RhPd (space group P4/mmm, No. 123), (110) face, 11.5 Å thick film / GGA-PBEsol / near-Fermi-level density of states (DOS, window half-width ≈ 0.2 eV) 1.860 states/eV per atom
RuCuGa₄ (space group Pmmm, No. 47), Pt substitutional on Ru, 1 out of 4 / PET-OMAD-S (machine-learned potential) / substitutional energy -0.87 eV
L10 NiFe (space group P4/mmm, No. 123) / GGA-PBE / net magnetic moment μ 1.59 μB/atom; vs experiment: Fe0.5Ni0.5 (alloy, Fm-3m): saturation moment per atom 1.65 μB (magnetisation)
ordered WSi₁.₅Ge₀.₅ (space group Amm2, No. 38) / r²SCAN / formation energy per atom -0.18 eV per atom
ordered W₀.₅Mo₀.₅O₃ (space group P4mm, No. 99), Nb substitutional on Mo, 1 out of 4 / BLYP (remark: doubtful: it includes the strain energy of another functional's geometry) / substitutional energy -0.25 eV
Pb₃SnO₄ (space group Pm, No. 6), isolated sheet, 1L / LDA (remark: doubtful) / IP 5.09 eV
LaSi₂NbO₈ (space group I4̄m2, No. 119) / GGA-PBEsol (remark: without LO-TO splitting) / top zone-centre optical mode 1035 1/cm
In2GaNAs2 (space group P3m1), neutral N-on-As antisite (next to 4 In), 24-atom cell, from the pure elements / GGA-PBE / formation enthalpy 0.86 eV
HfTi3C2N2 (space group Pm) / r2SCAN+SOC / near-Fermi-level density of states (DOS, window half-width ≈ 0.4 eV) 0.296 states/eV per atom
IrCoNiSi₆ (space group I4mm, No. 107), (100) face, 7.7 Å thick film / SevenNet-l3i5 (machine-learned potential) / surface energy per unit area 1.31 J/m^2
PtAgCu2 (space group Pmm2), (110) surface, 6.6 Å film / r²SCAN / nearest-neighbor distance averaged over all atoms 2.590 Å / film thickness measured between the outermost atomic centers 4.751 Å / shortest interatomic distance d_min 2.560 Å
ordered In₀.₅Al₀.₅Sb (space group P3m1, No. 156), (112̄0) face, 6.7 Å thick film / r²SCAN / electron affinity 4.43 eV
Sr₃Hg₂ (space group P4/mbm, No. 127), neutral missing Sr atom (4-fold site), 30-atom simulation cell / r²SCAN / near-Fermi-level density of states (DOS, window half-width ≈ 0.4 eV) 0.801 states/eV per atom
La₃AgGeS₇ (space group P6₃, No. 173) / GGA-PBEsol / electron band mass 0.94 m0
In3P2Sb (space group P3m1), (11-20) surface, 8.6 Å film / HSE / IP 5.31 eV
wurtzite cadmium monoxide, neutral missing Cd atom, 36-atom simulation cell / GGA-PBEsol / avg. 1NN radial relaxation around the defect (+ outward, − inward) 0.324 Å / largest displacement of a host atom 0.863 Å
ordered Sn₀.₅Si₀.₅C (space group R3m, No. 160), Pb substitutional on Si, 1 out of 7 / GGA-PBE / cell parameter a 3.392 Å / lattice parameter c 16.67 Å / mean dopant-site bond length (CN = 4) 2.298 Å / relative change in mean atomic volume 3.634 %
InAlN2 (space group I-42d), (110) surface, 5.0 Å film / GGA-PBE (remark: doubtful: it includes the strain energy of another functional's geometry) / surface energy per unit area 1.85 J/m^2
zirconium(III) chloride (space group P6₃/mcm, No. 193), Hf substitutional on Zr, 1 out of 6 / LDA (remark: doubtful: it includes the strain energy of another functional's geometry) / substitutional energy 0.21 eV
TiWMoC2 (space group R3m), neutral H interstitial, 35-atom cell / rev-vdW-DF2 / near-Fermi-level density of states (DOS, window half-width ≈ 0.4 eV) 0.565 states/eV per atom
rutile-type ruthenia, Sb substitutional on Ru, 1 out of 8 / revPBE (remark: doubtful: it includes the strain energy of another functional's geometry) / substitutional energy 0.47 eV
HfZr₂N₃ (space group P3̄m1, No. 164), Nb substitutional on Zr (site 1 of 2), 8.33% Nb-doped / GGA-PBE / cell parameter a 3.168 Å / lattice parameter c 16.43 Å / mean dopant-site bond length (CN = 6) 2.259 Å / relative change in mean atomic volume -0.720 %
YPS (space group P2₁/m, No. 11), Ba substitutional on Y, 1 out of 8 / r²SCAN / mean dopant-site bond length (CN = 7) 2.749 Å / relative change in mean atomic volume 2.835 %
ScInGa₂O₆ (space group P3̄m1, No. 164) / SevenNet-l3i5 (machine-learned potential) / bulk modulus B 171 GPa